Simulation summary

When Heusler AlVCo2 is calculated with DFT (r2SCAN), the net moment is 0.50 μB/atom. Measurements on it find a saturation moment per atom of 0.4875 μB.
When orthorhombic AlMgLaS4 in Ama2, orthorhombic is calculated with DFT (PBEsol), the net moment is 0.00 μB/atom.
We ran r2SCAN+rVV10 on MgPdBi in F-43m and found that its net moment is 0.00 μB/atom.
When rhombohedral SnPbF6 in R-3, rhombohedral is calculated with DFT (r2SCAN), the net moment is 0.00 μB/atom.
We ran DFT (r2SCAN) on cubic BeMgNa2H6 in Fm-3m, cubic and found that its net moment is 0.00 μB/atom.
We ran r2SCAN+rVV10 on tetragonal AuBaGe3 in I4mm, tetragonal and found that its net moment is 0.00 μB/atom.
When tetragonal Al2Sr in P4/nmm, tetragonal is calculated with DFT (r2SCAN), the net moment is 0.00 μB/atom.
When monoclinic NbCoO4 in C2/m, monoclinic is calculated with r2SCAN+rVV10, the net moment is 0.00 μB/atom.
We ran DFT (r2SCAN) on trigonal V2InCs3O8 in P-3m1, trigonal and found that its net moment is 0.00 μB/atom.
We ran DFT (PBE) on monoclinic Au4Ca3Ba in P2/c, monoclinic and found that its net moment is 0.00 μB/atom.
We ran r2SCAN+rVV10 on hexagonal Ta2RbAsS2 in P63/mmc, hexagonal and found that its net moment is 0.00 μB/atom.
When tetragonal Co2MgGe2 in I4/mmm, tetragonal is calculated with DFT (r2SCAN), the net moment is 0.00 μB/atom.
We ran DFT (r2SCAN) on rhombohedral SrB2S4 in R-3, rhombohedral and found that its net moment is 0.00 μB/atom.
We ran r2SCAN+rVV10 on delafossite CuLaO2 in R-3m, rhombohedral and found that its net moment is 0.00 μB/atom.
When monoclinic silver indium pyrophosphate in P21/c, monoclinic is calculated with DFT (r2SCAN), the net moment is 0.00 μB/atom.
We ran DFT (r2SCAN) on orthorhombic AlMgLiO3 in Imm2, orthorhombic and found that its net moment is 0.00 μB/atom.
When cubic IrPS in P213, cubic is calculated with DFT (r2SCAN), the net moment is 0.00 μB/atom.
When cubic GaNi2Lu in Fm-3m, cubic is calculated with DFT (r2SCAN), the net moment is 0.00 μB/atom.
We ran r2SCAN+rVV10 on tetragonal CuBaN in I4/mmm, tetragonal and found that its net moment is 0.00 μB/atom.
When tetragonal Ni4SmNdSi4 in P4/mmm, tetragonal is calculated with DFT (r2SCAN) (remark: 4f moments left out), the net moment is 0.00 μB/atom.
We ran DFT (r2SCAN) on orthorhombic PbRu2La2 in Cmmm, orthorhombic (remark: the magnetic order is undecided) and found that its net moment is 0.00 μB/atom.
When orthorhombic TiScNaO4 in Pnma, orthorhombic is calculated with r2SCAN+rVV10, the net moment is 0.00 μB/atom.
We ran DFT (r2SCAN) on orthorhombic InZnCsF6 in Imma, orthorhombic and found that its net moment is 0.00 μB/atom.
We ran DFT (r2SCAN) on orthorhombic SnIF in Pnma, orthorhombic and found that its net moment is 0.00 μB/atom.